vdW-DF-cx run on GeAs2S2Te2 (R3m) finished: electron effective mass m* = 0.14 m0
PBE0@PBE run on fluorite CdF2 (Fm-3m, cubic), -1% biaxial strain in the (111) plane finished: theoretical minimum direct band gap = 6.294 eV; vs experiment: unstrained CdF2 (Fm-3m): smallest direct gap 8.4 eV
MACE-MPA-0 (machine-learned potential) run on HfSTe, two-dimensional (2D) nanosheet, -1% biaxial strain in its plane finished: strain energy Es = 1.655 meV atom⁻¹, average in-plane stress (tensile positive) = -0.639 N/m
DFT-PBEsol run on Mg6ZnO7 (R-3m, rhombohedral), -1.5% biaxial strain in the (10-10) plane finished: volume = 9 Å3/atom
DFT-r2SCAN run on BaMoS4 (I41/a), -3% uniaxial strain along [001] finished: directional harmonic mean hole mass ⟨1/mh*⟩⁻¹ = 1.328 m0, strain energy Es = 2.595 meV atom⁻¹, applied uniaxial stress (σ > 0 for tension) = -0.918 GPa
PET-MAD-S 1.6 (machine-learned potential) run on ZrTaCN (P4/mmm, tetragonal) finished: Hill-averaged shear modulus GH = 147.5 GPa, VRH Young's modulus = 364.4 GPa, elastic stiffness c11 = 386.4 GPa, elastic stiffness c12 = 204.5 GPa, elastic stiffness c13 = 64.37 GPa, elastic stiffness c33 = 632.4 GPa
DFT-PBEsol run on WMo5N6 (C2/m, monoclinic) finished: bulk modulus B0 = 387 GPa
DFT-PBEsol run on CdHgZn2S4 (P3m1, trigonal) finished: volume = 22 Å3/atom
DFT-PBE run on MnCuV2O7 (C2) finished: formation enthalpy = -1.9 eV per atom
PET-MAD-S 1.6 (machine-learned potential) run on KBeN (Cmce) (remark: without LO-TO splitting) finished: highest phonon wavenumber at q = 0 (without LO–TO splitting) = 928 cm-1
DFT-r2SCAN run on CuAu-I-type PtMn finished: volume = 15 Å3/atom; vs experiment: volume 14.66 Å³/atom (diffraction)
DFT-PBEsol run on ordered Hf0.5Ti0.5S2 (I-4m2, tetragonal), at 5 GPa finished: theoretical band-gap energy = 0.0 eV
DFT-PBE run on CdZn3S2Se2 (P3m1), at 4 GPa (remark: doubtful) finished: ε(0) = 10
revTPSS run on KLaTi2O6 (Amm2) (remark: doubtful) finished: directional harmonic mean hole mass ⟨1/mh*⟩⁻¹ = 1.242 m0
PET-OMAD-S (machine-learned potential) run on alpha-quartz SiO2, +0.75% biaxial strain in the (0001) plane (remark: without LO-TO splitting) finished: highest phonon wavenumber at q = 0 (without LO–TO splitting) = 1126 cm-1; vs experiment: unstrained SiO2 (P3221): highest zone-centre phonon 1157 cm⁻¹ (1.5 K, infrared reflectivity fit)
vdW-DF2 run on KCuMoN2 (P-4m2, tetragonal), -0.5% uniaxial strain along [100] finished: volume = 18 Å3/atom